Computed values

At the HSE06 level, Ag2SiF6 (space group P-3m1) shows a calculated lowest direct bandgap of 4.70 eV. At the HSE06 level, K2PdCl4 (space group P4/mmm) shows a calculated lowest direct bandgap of 3.17 eV. In experiments on K2PdCl4 (P4/mmm), the optical gap is 1.83 eV (single crystal, 8 K, optical absorption). At the PBE level, BiCuO8W2 (space group P-1, no. 2) shows a formation energy per atom of -1.75 eV/atom. According to r2SCAN+rVV10, trirutile F6Fe2Li (space group P42/mnm, no. 136) has a calculated energy band gap of 0.38 eV. At the r2SCAN+U level, CoPO4·H2O (space group P-1, no. 2) shows a volume per atom of 9.1 Å³ per atom. According to a learned potential, on a structure that the potential relaxed and DFT didn't, GeMgRu2 (space group Fm-3m, no. 225) has a V_MLIP (MLIP-relaxed geometry, not DFT-relaxed) of 13.71 Å³ per atom, a MLIP formation energy (MLIP-relaxed structure, no DFT relaxation) of -0.187 eV/atom and a MLIP energy above competing phases (MLIP-relaxed structure, no DFT relaxation) of 73 meV atom⁻¹. At the r2SCAN level, Al2Ca2Mg15 (space group R-3m, no. 166) shows a calculated energy band gap of 0.00 eV. According to r2SCAN, Mo2N (space group P-31m) has a formation energy per atom of -0.31 eV/atom. Experiment gives Mo2N (phase not stated) a formation enthalpy of -19.5 kcal/mol (298 K).